Calculated properties

crystal; symmetry; case; method; result; experiment
Ag3AuIn4N4I4; C2; -1.2% uniaxial strain along [010]; DFT (PBE); "longest distance from Au to its first shell of neighbours 2.102 Å; mean transverse strain 0.316 %"; -
hexagonal Ca3Ag3PAs2; P-6, no. 174; -1.2% (0001) biaxial strain; r2SCAN+D3(BJ)-ATM; volume 20 Å³/atom; -
PbHgS2; R3m; at 1.5 GPa; r2SCAN+D3(BJ); calculated band gap 0.5 eV; -
monoclinic InGa3Al4N8; Cm, no. 8; -; DFT (r2SCAN); volume 11 Å³/atom; -
trigonal tin(IV) oxide; P3221, no. 154; at the lattice parameters of TiO2; DFT (PBEsol); "mean distance to the nearest neighbour 1.957 Å; mean distance from the Sn site to its 4 nearest neighbours 1.959 Å"; -
trigonal Pt7Ge2Si2; P3m1, no. 156; -; AM05; density of states within about 0.4 eV of the Fermi level 0.257 states/eV per atom; -
orthorhombic nickel monogermanide; Pnma, no. 62; -1.5% uniaxial deformation along [100]; DFT (PBEsol); "density of states within about 0.2 eV of the Fermi level 0.301 states/eV per atom; energy relative to the unstrained cell 1.608 meV/atom; uniaxial stress, positive in tension -2.292 GPa"; -
monoclinic Ru3Ga2Sb2; C2/m, no. 12; -; DFT (PBE); volume 19 Å³/atom; -
Ge4S5Se3; -; 2D sheet, at the lattice parameters of Sn4S5Se3; DFT (PBEsol); calculated smallest direct gap 0.404 eV; -
orthorhombic GeSnO4; Cmmm, no. 65; -; DFT-LDA; calculated smallest direct gap 0.914 eV; -
stishovite (silicon(IV) oxide); P42/mnm, no. 136; -; DFT (PBEsol); volume 8 Å³/atom; volume = 7.77 Å³/atom (300 K, diffraction)
tetragonal Pb2HfTiO6; P4mm, no. 99; -; PBE+U; "hole mass (harmonic mean over directions) 0.575 m_e; energy relative to the Imm2 structure -7.25 meV/atom"; -